{"compound": "Ni2SeTe2", "space_group": "P-1", "method": "PET-OMat-S (machine-learned potential)", "volume per atom [Å³/atom]": 20.6}
{"compound": "Zr2NbSe6", "space_group": "C2/m", "system": "two-dimensional crystal, layer count 1", "method": "HSE03", "calculated band-gap energy [eV]": 0.00}
{"compound": "cubic perovskite BaNbO3", "system": "rhenium-for-niobium substitution, substituted fraction x = 1/8", "method": "DFT-r2SCAN", "remark": "doubtful", "ΔE_sub [eV]": 3.75}
{"compound": "VCo4Al5", "space_group": "P4/mmm", "system": "(110) surface, 5.9 Å film", "method": "DFT-PBEsol", "remark": "doubtful", "D(E) averaged from about 0.2 eV below to about 0.2 eV above E_F [states/eV per atom]": 0.785, "electron spin polarization in an energy window around E_F [%]": 0.10, "max. atomic spin moment m_s [μB]": 1.230}
{"compound": "Sc4AsTe3", "space_group": "I4/mmm", "system": "(100)-oriented surface, 11.4 Å thick film", "method": "DFT-r2SCAN", "electron work function [eV]": 3.32}
{"compound": "Rh5Cu", "space_group": "C2/m", "method": "MACE-MPA-0 (machine-learned potential)", "E_form [eV atom⁻¹]": 0.04}
{"compound": "V3Mo8", "space_group": "C2/m", "method": "r2SCAN+SOC", "calculated band-gap energy [eV]": 0.00}
{"compound": "SiSSe", "space_group": "C2/m", "system": "As substituting for S, 6.25% As", "method": "evGW@r2SCAN", "calculated width of the largest electronic gap close to E_F [eV]": 2.732, "calculated energy gap between occupied and unoccupied states [eV]": 2.732}
{"compound": "ZrO2", "space_group": "C2/m", "method": "DFT-r2SCAN", "volume per atom [Å³/atom]": 14.9, "measured": "ZrO2 (P21/c): volume = 11.72 Å³/atom (diffraction)"}
{"compound": "Ag2Ga2SSe3", "space_group": "C2", "system": "(100)-oriented surface, 5.4 Å thick film", "method": "DFT-HSE06", "IP [eV]": 6.63}
{"compound": "HfSe3", "space_group": "P21/m", "system": "germanium-for-selenium substitution (site 1 of 3), substituted fraction x = 1/24", "method": "BEEF-vdW", "remark": "doubtful: it includes the strain energy of another functional's geometry", "ΔE_sub [eV]": 1.78}
{"compound": "Ir8Cu", "space_group": "I4/mmm", "system": "(100)-oriented surface, 16.2 Å thick film", "method": "HISS", "calculated band-gap energy [eV]": 0.00}
{"compound": "Mg2AgGaSe4", "space_group": "I-42m", "method": "DFT-PBEsol", "ε(0)": 9.0}
{"compound": "HgZn2S3", "space_group": "P3m1", "method": "TM", "effective mass of electrons [m₀]": 0.12}
{"compound": "LaAl2C2", "space_group": "P-3m1", "system": "(10-11) surface, 11.0 Å film", "method": "PBEsol+SOC", "electron work function [eV]": 2.53}
{"compound": "PdTe", "space_group": "R3m", "system": "neutral palladium self-interstitial, 30-site supercell", "method": "optB88-vdW", "D(E) averaged from about 0.4 eV below to about 0.4 eV above E_F [states/eV per atom]": 0.475}
{"compound": "Y2ScN3", "space_group": "Cmc21", "system": "neutral copper interstitial, 36-site supercell", "method": "DFT-HSE06", "calculated width of the largest electronic gap close to E_F [eV]": 1.523, "calculated energy gap between occupied and unoccupied states [eV]": 0.000}
{"compound": "CaScBi2", "space_group": "R-3m", "system": "(10-10)-oriented surface, 12.2 Å thick film", "method": "DFT-HSE06", "remark": "doubtful", "D(E) averaged from about 0.2 eV below to about 0.2 eV above E_F [states/eV per atom]": 0.203}
{"compound": "BaZn2InSn", "system": "thin film exposing the (100) face, ~9 Å thick, indexed on the ordered crystal's axes", "method": "DFT-r2SCAN", "remark": "doubtful", "D(E) averaged from about 0.2 eV below to about 0.2 eV above E_F [states/eV per atom]": 0.362}
{"compound": "CaYPt2", "space_group": "Fm-3m", "system": "gold-for-platinum substitution, substituted fraction x = 1/16", "method": "DFT (LDA)", "D(E) averaged from about 0.4 eV below to about 0.4 eV above E_F [states/eV per atom]": 0.457}
{"compound": "MgCN2", "space_group": "R-3m", "system": "nickel-for-magnesium substitution, substituted fraction x = 1/16", "method": "PET-OMat-S (machine-learned potential)", "ΔE_sub [eV]": 3.80}
{"compound": "HfPd2Au6", "space_group": "C2/m", "system": "(001) surface, 12.3 Å film", "method": "DFT-r2SCAN", "electron work function [eV]": 4.77}
{"compound": "BaZnO2", "space_group": "Pna21", "system": "(100)-oriented surface, 6.3 Å thick film", "method": "GAM", "IP [eV]": 3.23}
{"compound": "MnGa3", "space_group": "P42/mnm", "method": "DFT-r2SCAN", "polycrystalline shear modulus in the Voigt-Reuss-Hill approximation [GPa]": 69.26, "isotropic Young's modulus in the Voigt–Reuss–Hill (VRH) scheme [GPa]": 171.1, "elastic stiffness c11 [GPa]": 189.4, "elastic stiffness c12 [GPa]": 72.45, "elastic stiffness c13 [GPa]": 74.65, "elastic stiffness c33 [GPa]": 150.9}
{"compound": "Sr3Ga2GeSi", "space_group": "C2", "method": "DFT-r2SCAN", "D(E) averaged from about 0.4 eV below to about 0.4 eV above E_F [states/eV per atom]": 0.270}
{"compound": "Ca6Pd5Ag", "system": "thin film exposing the (010) face, approx. thickness: 15 Å, orientation: {110} (parent cubic basis), substitution: La for outermost Ca", "method": "DFT-PBEsol", "mean nearest-neighbor separation [Å]": 2.946, "thickness between the outermost atoms [Å]": 12.90, "separation between a replacement atom and the closest atom in the rest of the thin film [Å]": 2.890}
{"compound": "Ru4PdSi5", "space_group": "P4/mmm", "method": "DFT-PBEsol", "remark": "without LO-TO splitting", "highest phonon wavenumber at q = 0 (without LO–TO splitting) [cm⁻¹]": 469}
{"compound": "Cs2CdPb", "space_group": "Cmcm", "method": "r2SCAN+rVV10+SOC", "remark": "doubtful: it includes the strain energy of another functional's geometry", "E_form [eV atom⁻¹]": -0.29}
{"compound": "GaPb5STe5", "space_group": "P1", "system": "distant pair", "method": "DFT-HSE06", "remark": "doubtful: it includes the strain energy of another functional's geometry", "pair interaction energy (negative = attractive) [eV]": -0.594}
{"compound": "Hf6RhSn2", "space_group": "P-62m", "system": "neutral Sn vacancy, 27-atom cell", "method": "DFT-PBEsol", "D(E) averaged from about 0.4 eV below to about 0.4 eV above E_F [states/eV per atom]": 0.895}
{"compound": "SrReO3", "space_group": "C2/m", "system": "vanadium-for-rhenium substitution, substituted fraction x = 1/6", "method": "mTASK", "total spin moment m_s of the cell [μB]": 2, "max. atomic spin moment m_s [μB]": 1.118}
{"compound": "Cr3C2", "space_group": "Cmcm", "system": "(110)-oriented surface, 8.0 Å thick film", "method": "DFT-r2SCAN", "surface energy per unit area [J/m2]": 3.08}